{"compound": "Cs2InCrCl6", "space_group": "Fm-3m", "method": "HISS", "remark": "not the ground state", "magnetic moment [Bohr magnetons per atom]": 0.3}
{"compound": "(100)-oriented o-FeLuO3 surface", "system": "11.0 Å thick film", "method": "HSE06", "magnetic moment [Bohr magnetons per atom]": 1.0}
{"compound": "NpO2F2", "space_group": "R-3m", "system": "2D form, 2-layer", "method": "rVV10+SOC", "magnetic moment [Bohr magnetons per atom]": 0.2}
{"compound": "(010)-oriented VK2Cl3F surface", "space_group": "Immm", "system": "4.9 Å thick film", "method": "r²SCAN", "remark": "not the ground state", "magnetic moment [Bohr magnetons per atom]": 0.4}
{"compound": "HoNi2B2C", "space_group": "I4/mmm", "method": "PBEsol+SOC", "magnetic moment [Bohr magnetons per atom]": 0.6, "experiment": "saturation moment per atom 1.667 μB (single crystal, in a saturating field, 2 K, SQUID magnetisation)"}
{"compound": "ScHfRuCo", "space_group": "P4mm", "system": "(110) surface, 8.9 Å film", "method": "HSE06", "magnetic moment [Bohr magnetons per atom]": 0.2}
{"compound": "MnCo4", "space_group": "I4/m", "system": "(110) surface, 11.6 Å film", "method": "r2SCAN+rVV10", "magnetic moment [Bohr magnetons per atom]": 2.2}
{"compound": "(110)-oriented CoRuMgGe surface", "space_group": "F-43m", "system": "6.3 Å thick film", "method": "r2SCAN+rVV10", "remark": "doubtful: the cells may be in different spin or electronic states, so their differences needn't come from the stated change", "magnetic moment [Bohr magnetons per atom]": 0.3}
{"compound": "(100)-oriented EuC2 surface", "space_group": "I4/mmm", "system": "9.5 Å thick film", "method": "HISS", "magnetic moment [Bohr magnetons per atom]": 2.3}
{"compound": "MnTi2Te6", "space_group": "C2/m", "method": "TM", "magnetic moment [Bohr magnetons per atom]": 0.4}
{"compound": "(110)-oriented NiPtCo4 surface", "space_group": "Pmm2", "system": "4.1 Å thick film", "method": "r²SCAN", "magnetic moment [Bohr magnetons per atom]": 1.5}
{"compound": "Cr2CoTe4", "system": "thin (001)-oriented layer, roughly 12 angstroms thick, using the ordered phase's crystallographic axes, outermost tellurium atoms replaced by selenium", "method": "r²SCAN", "magnetic moment [Bohr magnetons per atom]": 1.0}
{"compound": "AlCuFe", "space_group": "P4/nmm", "method": "SCAN+rVV10", "magnetic moment [Bohr magnetons per atom]": 0.8}
{"compound": "(110)-oriented PdMn2Hf3 surface", "space_group": "P4/mmm", "system": "6.7 Å thick film", "method": "r2SCAN+rVV10", "magnetic moment [Bohr magnetons per atom]": 0.6}
{"compound": "Fe5B2", "space_group": "Cmmm", "system": "(100) surface, 7.2 Å film", "method": "r²SCAN", "magnetic moment [Bohr magnetons per atom]": 1.8}
{"compound": "(110)-oriented NiCo4 surface", "space_group": "I4/m", "system": "11.6 Å thick film", "method": "MS0", "magnetic moment [Bohr magnetons per atom]": 1.6}
{"compound": "MnFe2Ge", "space_group": "Fm-3m", "system": "(110) surface, 4.0 Å film", "method": "LDA", "magnetic moment [Bohr magnetons per atom]": 2.1}
{"compound": "W3Fe5B8", "space_group": "C2", "method": "OFR2", "magnetic moment [Bohr magnetons per atom]": 0.6}
{"compound": "(010)-oriented Ni3PtCo2 surface", "space_group": "Amm2", "system": "3.9 Å thick film", "method": "HSE06", "remark": "doubtful: the run may have ended in a false, metastable or unconverged electronic or spin state", "magnetic moment [Bohr magnetons per atom]": 1.2}
{"compound": "(0001)-oriented Ga3Fe2 surface", "space_group": "P-3m1", "system": "19.5 Å thick film", "method": "HSE06", "magnetic moment [Bohr magnetons per atom]": 1.1}
{"compound": "(100)-oriented PtNi2F8 surface", "space_group": "C2/m", "system": "9.2 Å thick film", "method": "r²SCAN", "remark": "not the ground state", "magnetic moment [Bohr magnetons per atom]": 0.4}
{"compound": "TaFeTe2", "space_group": "P3m1", "method": "r2SCAN+D3(BJ)", "magnetic moment [Bohr magnetons per atom]": 0.2}
{"compound": "(110)-oriented AlFeCrHf surface", "space_group": "F-43m", "system": "4.3 Å thick film", "method": "r²SCAN", "magnetic moment [Bohr magnetons per atom]": 1.2}
{"compound": "RuFe2Cr12", "space_group": "I4/m", "method": "r²SCAN", "magnetic moment [Bohr magnetons per atom]": 0.3}
{"compound": "Au5Ir", "space_group": "P-1", "method": "HSE06", "magnetic moment [Bohr magnetons per atom]": 0.2}
{"compound": "Ni2Co3Fe2", "system": "thin (100)-oriented layer, with a thickness of about 8 Å, orientation given in the ordered crystal's own axes", "method": "N12", "magnetic moment [Bohr magnetons per atom]": 1.6}
{"compound": "TiAu2", "space_group": "I4/mmm", "system": "(101) surface, 9.5 Å film", "method": "r²SCAN", "magnetic moment [Bohr magnetons per atom]": 0.3}
{"compound": "(100)-oriented Pt3Co surface", "space_group": "I4/mmm", "system": "5.7 Å thick film", "method": "r²SCAN", "magnetic moment [Bohr magnetons per atom]": 0.8}
{"compound": "(010)-oriented NiFe5 surface", "space_group": "C2/m", "system": "10.9 Å thick film", "method": "PBEsol", "remark": "not the ground state", "magnetic moment [Bohr magnetons per atom]": 1.7}
{"compound": "(010)-oriented CoAuK2O4 surface", "space_group": "Amm2", "system": "4.4 Å thick film", "method": "HSE06", "magnetic moment [Bohr magnetons per atom]": 0.2}
{"compound": "(100)-oriented AgV2O6 surface", "space_group": "P-1", "system": "13.8 Å thick film", "method": "HSE06", "magnetic moment [Bohr magnetons per atom]": 0.1}
{"compound": "Nb2VAlO8", "space_group": "Cm", "method": "WC", "magnetic moment [Bohr magnetons per atom]": 0.2}